formula, space group, system, observed, functional, remark, result
Se3Te5W4, "P3m1, #156", -, -, DFT (LDA), -, calculated E_g 0.62 eV
HfO6RuSr2, "I4/m, #87", "+2% equibiaxial strain in (001), other strain components zero", -, DFT (r2SCAN), -, net magnetic moment μ 0.20 μ_B/atom
SbFeO2F2, C2/c, +2% biaxial strain in the (100) plane, -, DFT (r2SCAN), -, largest local spin magnetic moment μ_spin 4.163 μ_B; strain energy per atom 3.742 meV/atom; avg. in-plane stress (+ = tension) 2.672 GPa
HfO6SnSr2, "C2/m, #12", +2% (001) biaxial strain, -, MACE-MPA-0 (machine-learned potential), -, mean atomic volume 14.1 A^3/atom
Ni6SbTe2, "I4mm, #107", -, -, DFT (r2SCAN), -, density of states within about 0.2 eV of the Fermi energy 0.656 states/eV per atom
eta2-AlCu, -, P-1 starting geometry, -, PBE+D3, -, density of states within about 0.2 eV of the Fermi energy 0.214 states/eV per atom
SrZrB4C4, P4/m, -, -, PET-OMAD-S (machine-learned potential), -, wavenumber of the lowest-lying optical phonon at the Brillouin zone centre (negative if imaginary) 142.1 1/cm
Al2BiLaO6, "P42/mcm, #132", -1% (001) biaxial strain, -, DFT-PBEsol, -, mean atomic volume 10.6 A^3/atom
NbReS2Se2, "P3m1, #156", -, -, r2SCAN+rVV10, doubtful: it includes the strain energy of another functional's geometry, formation energy -0.71 eV atom⁻¹
AsGa, "R-3m, #166", -, "AsGa (zincblende, F-43m): band gap 1.42 eV (297 K, earlier measurement quoted from literature)", DFT-PBEsol, doubtful: the gap is so narrow that the bands may be crossed or inverted, calculated smallest direct gap 0.404 eV
AlAs3Ga2, "Imm2, #44", uniaxial strain ε = +3% along [010], -, revPBE, -, wavenumber of the lowest-lying optical phonon at the Brillouin zone centre (negative if imaginary) 78.95 1/cm
nisbite (NiSb2), -, -, "a = 5.184, b = 6.318, c = 3.481 Å (diffraction, on the paper's own axes), density 8.01 g/cm³ (marcasite, from X-ray cell)", DFT-PBEsol, -, a-axis lattice constant 5.145 Å; b 6.281 Å; c 3.833 Å; ρ 8.103 g/cm³; average nearest-neighbor distance ⟨d_NN⟩ 2.517 Å